Simulation summary

* Ba₂O₆TiZr in Fm3̄m: SevenNet-0+D3(BJ) (machine-learned potential) mean atomic volume 13.9 Å^3/atom
* Pt2Si3 in P63/mmc, +2.4% biaxial strain in the (0001) plane: PET-MAD-S 1.6 (machine-learned potential) mean atomic volume 16.5 Å^3/atom
* CGeTlV in R3m: PET-OMat-S (machine-learned potential) mean atomic volume 21.1 Å^3/atom
* L12 InLa₃: MACE-MPA-0 (machine-learned potential) mean atomic volume 32.7 Å^3/atom [observed: volume = 32.88 Å³/atom (diffraction)]
* barium yttrium ruthenate (Ba₂YRuO₆) in Fm3̄m: SevenNet-0 (machine-learned potential) mean atomic volume 15.1 Å^3/atom [observed: volume = 14.50 Å³/atom (diffraction)]
* AgLaO₂ in P6₃/mmc, at 5 GPa: LDA mean atomic volume 17.9 Å^3/atom
* Ge₃Ni₃PdSi in Pm: LDA mean atomic volume 13.2 Å^3/atom
* CoMnNi₆ in P4/mmm, ε_biax = -1.6% in the (001) plane: MEAM (force field) mean atomic volume 11.0 Å^3/atom
* SeTeZn₂ in Pm, Pm chemical order, 44% hetero-pairs: Stillinger-Weber (force field) mean atomic volume 25.6 Å^3/atom
* Al3P2As in P3m1, +0.5% uniaxial strain along [0001]: SevenNet-l3i5+D3(BJ) (machine-learned potential) mean atomic volume 21.0 Å^3/atom
* Hg₂SeTe₃Zn₂ in Pm, ε_biax = -1% in the (001) plane: PBE mean atomic volume 30.9 Å^3/atom
* Zr3C2N in P6322: PBEsol mean atomic volume 12.4 Å^3/atom
* Y2PdInPb4 in P4/mmm: PET-OMAD-S (machine-learned potential) mean atomic volume 24.7 Å^3/atom
* Zn2SnO4 in Pbam: PBE mean atomic volume 12.1 Å^3/atom
* Al₂GaN₃ in Cm, ε_biax = +1.2% in the (001) plane: PBE mean atomic volume 11.2 Å^3/atom
* ZrNbCN in P4/mmm: optB88-vdW mean atomic volume 11.8 Å^3/atom
* Cu2FeSnS4 in Fmm2, -1.5% biaxial strain in the (001) plane: PBE mean atomic volume 19.8 Å^3/atom [observed: unstrained Cu2FeSnS4 (P-42m): volume = 19.84 Å³/atom (diffraction)]
* O₆SrTi₂Zr in P4/mmm, at 4 GPa: PBE mean atomic volume 11.6 Å^3/atom
* aluminum (Al) in Fm3̄m: EAM (force field) mean atomic volume 16.6 Å^3/atom [observed: volume = 16.60 Å³/atom (diffraction)]
* 3C-aluminum nitride: PBE+D3+SOC mean atomic volume 10.6 Å^3/atom [observed: AlN (P63mc): volume = 10.43 Å³/atom (diffraction)]
* GeO₂Sn in P4/nmm, ε_biax = +1.5% in the (001) plane: rev-vdW-DF2 mean atomic volume 16.4 Å^3/atom
* NiAs-type nickel bismuthide in P6₃/mmc, uniaxial strain ε = +1% along [0001]: PBEsol mean atomic volume 18.9 Å^3/atom
* monoclinic zirconium dioxide, uniaxial strain ε = -2% along [001]: rigid-ion Morse (force field) mean atomic volume 11.6 Å^3/atom [observed: unstrained ZrO2 (P21/c): volume = 11.70 Å³/atom (diffraction)]
* Fe₃O₆Te in R3̄: PBE+U mean atomic volume 12.1 Å^3/atom
* Co₃Pd₂Si₁₀ in R3̄m: r2SCAN mean atomic volume 13.7 Å^3/atom
* CdMg₆O₈Zn in P2/m: PET-MAD-S 1.6 (machine-learned potential) mean atomic volume 9.8 Å^3/atom
* TaW₂ in I4/mmm: rSCAN mean atomic volume 16.4 Å^3/atom
* Bi₄ClO₄P in C2/m: PBE+D3 mean atomic volume 19.4 Å^3/atom
* Ga3Al3Sb3Bi2As in Cm, at 4.5 GPa: LDA mean atomic volume 25.9 Å^3/atom
* siderite (iron carbonate) in R3̄c, ε_biax = -2% in the (112̄0) plane: PBEsol mean atomic volume 9.2 Å^3/atom [observed: unstrained FeCO3 (R-3c): volume = 9.76 Å³/atom (diffraction)]
* HfN₄Sr₂Zr in C2/m, uniaxial strain ε = +3% along [100]: vdW-DF-C09 mean atomic volume 14.5 Å^3/atom
* MoSe₂Te₂W in P3m1, uniaxial strain ε = +1.6% along [11̄00]: rev-vdW-DF2 mean atomic volume 23.1 Å^3/atom